Al6LaMn in P4/mmm | HSE06 (remark: doubtful) | volume 20 Å³ per atom
CoGeHf in Pnma, +1.5% axial strain in the [010] direction | PET-OMAD-S (machine-learned potential) | volume 15 Å³ per atom
C10H8Br2Cl2N2Pt in P-1, at 4 GPa | r2SCAN+D3(BJ) | volume 11 Å³ per atom [experiment: C10H8Br2Cl2N2Pt (P-1) at ambient pressure: volume = 13.07 Å³/atom (150 K, diffraction)]
Mo5Nb2 in I4/mmm | PBEsol | volume 16 Å³ per atom